According to HSE06+BSE, the hafnium molybdenum oxide HfMo$_{2}$O$_{8}$ [P$\bar{3}$m1] (-2.4% biaxial strain in the (0001) plane) has a lowest direct exciton binding energy of 1.393 eV, a lowest dipole-allowed exciton energy of 3.632 eV and a real part of the complex refractive index at 589 nm with excitonic effects of 2.039.
At the r²SCAN+D3(BJ) level, 1T-NbTe$_{2}$ [P$\bar{3}$m1] (at 1 GPa) shows a cell volume per atom of 26 Å³/atom. Experimentally, NbTe2 (C2/m) at ambient pressure has a volume of 26.20 Å³/atom (diffraction).
At the GGA-PBEsol level, the lanthanum aluminum fluoride LaAlF$_{6}$ [Fm$\bar{3}$m] (remark: without LO-TO splitting) shows a highest Γ-point phonon frequency of 628 cm^-1.
According to MACE-MPA-0 (machine-learned potential), intermetallic CaZrIr$_{2}$ [P4/mmm] (-4.5% biaxial strain in the (001) plane, other dimensions held) has a frequency of the lowest Γ-point optical mode (negative values denote imaginary frequencies) of 89.68 cm^-1.
According to LDA, intermetallic HfNiGa [I4mm] has a DOS within ~0.2 eV of E$_{F}$ of 0.756 states/eV per atom and a mean Fermi velocity ⟨v$_{F}$⟩ of 3.946 10⁵ m/s.
At the GGA-PBEsol level, intermetallic Cs$_{2}$SrMgBi$_{2}$ [P$\bar{4}$m2] shows a hole eff. mass (directional harmonic avg.) of 0.796 mₑ, a shear modulus (VRH average) of 8.55 GPa, a Young's modulus (Voigt–Reuss–Hill average) of 21.93 GPa, a C$_{11}$ of 32.24 GPa and a C$_{12}$ of 10.32 GPa.
According to r²SCAN, the palladium antimonide Pd$_{7}$Sb [Fm$\bar{3}$m] (remark: without LO-TO splitting) has a highest Γ-point phonon frequency of 218 cm^-1.
According to MACE-MPA-0 (machine-learned potential), Ga4 N1 P2 Sb1 [P3m1] (+1% uniaxial strain along [1-100]) has a cell volume per atom of 20 Å³/atom.
According to PET-MAD-S 1.6 (machine-learned potential), Al1 As1 H1 Na1 [P6$_{3}$mc] has a shear modulus (VRH average) of 26.97 GPa, a Young's modulus (Voigt–Reuss–Hill average) of 64.92 GPa, a C$_{11}$ of 103.0 GPa, a C$_{12}$ of 26.56 GPa, a C$_{13}$ of 15.13 GPa and a C$_{33}$ of 42.54 GPa.
At the PBEsol+D3(BJ) level, wurtzite MgSe (+2% biaxial strain in the (0001) plane) shows an E$_{strained}$ − E$_{unstrained}$ of 4.186 meV atom⁻¹ and a mean in-plane normal stress in the tension-positive convention of 1.304 GPa.
At the PET-OMAD-S (machine-learned potential) level, the indium gallium sulfide InGaS$_{2}$ [Pmn2$_{1}$] shows a formation energy from the elements of -0.6 eV/atom.
According to PET-OMAD-S (machine-learned potential), AgAlTe2 [I-42d] has a formation energy from the elements of -0.3 eV/atom.
At the LDA level, Bi1 In2 O6 Sb1 [R3] shows an aggregate shear-wave velocity V$_{S}$ of 1.877 km/s and a Debye temperature from elastic constants of 260.5 K.
At the vdW-DF3-opt2 level, S1 Sb2 Se1 Te2 [P$\bar{1}$] shows a formation energy from the elements of -0.1 eV/atom.
At the GGA-PBEsol level, TaIr7 [Fm-3m] shows a frequency of the lowest Γ-point optical mode (negative values denote imaginary frequencies) of 102.2 cm^-1, an electron-phonon coupling strength λ of 0.437 and an electron mean free path at 300 K of 7.514 nm.
According to SCAN+rVV10, Ir1 Rh2 S6 Te3 [C2/m] (remark: doubtful: it includes the strain energy of another functional's geometry) has an E$_{mix}$ (ref. RhTeS$_{2}$ and IrTeS$_{2}$, both R$\bar{3}$m) of 0.666 meV atom⁻¹.